PET-MAD-S 1.6 (machine-learned potential) predicts that InCu3Sr2O7 [Pmmm, No. 47] (8 GPa) has a mean atomic volume of 12 Å³/atom.

rev-vdW-DF2 predicts that Sn4Cd2HfCa [P4/mmm, No. 123] has a mean atomic volume of 25 Å³/atom.

MACE-MPA-0 (machine-learned potential) gives polar orthorhombic zirconium(IV) oxide (+0.75% [001] uniaxial strain) a mean atomic volume of 12 Å³/atom. In the lab, unstrained ZrO2 (Pca21) shows a volume of 11.28 Å³/atom (diffraction).

PET-MAD-S 1.6 (machine-learned potential) gives W3GeSi5 [Imm2, No. 44] ((001) biaxial strain, ε = +1.6%) a mean atomic volume of 14 Å³/atom.